Calculated properties

a learned potential, at 300 K with vibrations, on a structure that the potential relaxed and DFT didn't predicts that monoclinic Li11Ir7Pt4Ga22 [C2/m] has a MLIP atomic volume at 300 K with phonon contributions of 13.97 Å3/atom.
r2SCAN gives Ca2MgGe2O7 [P-421m] a mass density of 3.67 g/cc, an E_compound − E_competing phases of 54 meV/atom and an atomization energy per atom of 5.37 eV per atom.
r2SCAN+rVV10 predicts that orthorhombic LiCu2I3 [Imm2] has a mass density of 5.04 g/cc, an E_compound − E_competing phases of 32 meV/atom and an atomization energy per atom of 2.93 eV per atom.
HSE06 gives B2O3-II a calculated VBM–CBM gap of 10.64 eV. In the lab, B2O3 (phase not stated) shows a band gap of 9.0 eV.
r2SCAN predicts that orthorhombic WIr2 [Cmcm] has a volume of 14.6 Å3/atom.
DD-r2SCANH gives β-Li5AlO4 a calculated VBM–CBM gap of 9.04 eV.
HSE06 predicts that double perovskite Ba2ScTaO6 [Fm-3m] has a calculated VBM–CBM gap of 4.68 eV. As measured, it has a band gap of 4.66 eV (powder, diffuse reflectance).
r2SCAN+rVV10 gives monoclinic ZnIn2S4 [P21/m] an E_f of -0.83 eV per atom.
r2SCAN predicts that trigonal Tl2Si4O9 [P-3] has a mass density of 4.39 g/cc and an atomization energy per atom of 5.78 eV per atom.
PBE predicts that a (100)-oriented C15 ThIr2 surface has a surface energy σ of 1.63 J m-2.
Our DFT code (PBEsol) predicts that MoSe2: monolayer MoSe2 with 1 F, 2 Mo, 1 O and 2 H added, structure 510c4e has a ΔE vs. initial structure of -4.84 eV.
PBE gives BaReOsP2 [P4/nmm] a net spin moment of 0.00 μ_B/atom.
r2SCAN+rVV10 gives cubic LaMg3 [Fm-3m] a mass density of 3.36 g/cc, an E_compound − E_competing phases of -25 meV/atom, an atomization energy per atom of 2.57 eV per atom and a total density of states (TDOS) at EF of 0.47 per eV per atom.
r2SCAN predicts that cubic CdAl2Se4 [Fd-3m] has a volume of 22.9 Å3/atom. In experiments on CdAl2Se4 (I-4), the volume is 25.20 Å³/atom (diffraction).
r2SCAN predicts that tetragonal CuGaI4 [I-4] has a net spin moment of 0.00 μ_B/atom.
VASP (PBE, half hole) gives the HO–Si–CH2–Si(O)–NH2 surface dimer under −1% strain an O(1s) core-electron binding energy shift of -0.62 eV, a N(1s) core-electron binding energy shift of 0.13 eV, a ΔEB(Si 2p) of the left atom of 0.97 eV and a ΔEB(Si 2p) of the right atom of 1.40 eV.